| Crystal | Symmetry | Case | Theory | Remark | Result | measured |
|---|---|---|---|---|---|---|
| MgI2 | P3m1 | - | evGW0@r²SCAN | - | theoretical smallest direct gap 5.926 eV | - |
| MgHgS$_2$ (magnesium mercury sulfide) | Pna2$_1$ | - | HSE12s | - | theoretical smallest direct gap 2.456 eV | - |
| PdBa$_2$PH | P2$_1$/m | (100) surface plane, t$_{film}$ = 13.0 Å | HSE06 hybrid DFT | - | theoretical smallest direct gap 0.684 eV | - |
| wurtzite-derived CdGeN$_2$ | - | - | HSE06 hybrid DFT | - | theoretical smallest direct gap 2.297 eV | - |
| BaSnO$_3$ (barium tin oxide) | C2/c | - | HSE06 hybrid DFT | - | theoretical smallest direct gap 4.166 eV | BaSnO3 (cubic perovskite, Pm-3m): smallest direct gap = 3.57 eV (single crystal, 300 K, STEM-EELS) |
| PdNi$_4$S$_8$ (palladium nickel sulfide) | F$\bar{4}$3m | (001) surface plane, t$_{film}$ = 4.7 Å | HSE06 hybrid DFT | - | theoretical smallest direct gap 0.610 eV | - |
| RbCdIrCl$_6$ (rubidium cadmium iridium chloride) | P312 | - | HSE06 hybrid DFT | - | theoretical smallest direct gap 3.878 eV | - |
| orthorhombic BaAu2GeTe4 | No. 23 | (0 1 0) facet, t_film = 4.0 Å | optPBE-vdW | - | theoretical smallest direct gap 1.427 eV | - |
| Cd$_2$MgS$_2$Se | Imm2 | - | mTASK | - | theoretical smallest direct gap 3.346 eV | - |
| Ra2PdO3 | Immm | (010) surface, 8.2 Å film | HSE06 hybrid DFT | - | theoretical smallest direct gap 1.931 eV | - |
| InCu$_3$O$_2$ (indium copper oxide) | Cmce | (110) surface plane, t$_{film}$ = 9.2 Å | HSEsol | - | theoretical smallest direct gap 1.279 eV | - |
| TaRhCuGa | F-43m | - | r2SCAN meta-GGA | doubtful: the gap is so narrow that the bands may be crossed or inverted | theoretical smallest direct gap 1.033 eV | - |
| ScOBr | Pmmn | sheet, 1 layer | HSE06+D3(BJ) | - | theoretical smallest direct gap 4.981 eV; harmonic mean of the directional hole effective masses 1.044 m_e | - |
| Pb$_6$Se$_5$Te | C2/m | (010) surface plane, t$_{film}$ = 19.6 Å | HSE06 hybrid DFT | - | theoretical smallest direct gap 0.764 eV | - |
| BiSb$_5$SeTe$_8$ | Cm | - | PBEsol+D3(BJ) | - | theoretical smallest direct gap 0.212 eV | - |
| Ba$_6$PtS$_5$ (barium platinum sulfide) | C2/m | - | rev-vdW-DF2 | - | theoretical smallest direct gap 2.587 eV | - |
| CuScOS | P4/nmm | (100) surface plane, t$_{film}$ = 14.4 Å | HISS | doubtful: the cells may differ in a second way, such as a distortion that only some of them made, so their differences needn't come from the stated change | theoretical smallest direct gap 3.089 eV | - |
| MgZn$_2$Te$_3$ (magnesium zinc telluride) | Cmc2$_1$ | - | HSE06 hybrid DFT | - | theoretical smallest direct gap 2.396 eV | - |
| K2GeF6 | Fm-3m | (110) surface, 11.6 Å film | WC | - | theoretical smallest direct gap 6.284 eV | - |
| CdHgTe$_2$ (cadmium mercury telluride) | P3m1 | (11$\bar{2}$0) surface plane, t$_{film}$ = 9.2 Å | r²SCAN+rVV10 | - | theoretical smallest direct gap 1.450 eV | - |
| In2TeS | R3m | sheet, 1 layer | TASK | - | theoretical smallest direct gap 1.936 eV | - |
| W2S3Te | C2/m | - | HISS | - | theoretical smallest direct gap 1.916 eV; harmonic mean of the directional hole effective masses 0.685 m_e | - |
| Ga2O3 | Pbcn | (100) surface, 11.0 Å film | HSE06 hybrid DFT | - | theoretical smallest direct gap 4.096 eV | bulk Ga2O3 (β, C2/m): smallest direct gap = 4.9 eV (ARPES) |
| B$_4$PAs$_2$Sb | R3m | - | r2SCAN meta-GGA | - | theoretical smallest direct gap 1.869 eV | - |